At the PBEsol+SOC level, Ni3Cu3Sn2 (space group Pm) (+2% uniaxial strain along [100]) shows a calculated electronic band gap of 0.00 eV.
At the GW (G₀W₀@PBE) level, Ba2YNbO6 (space group Fm-3m) shows a calculated electronic band gap of 4.38 eV. Experimentally, it has a band gap of 3.8 eV (powder, diffuse reflectance).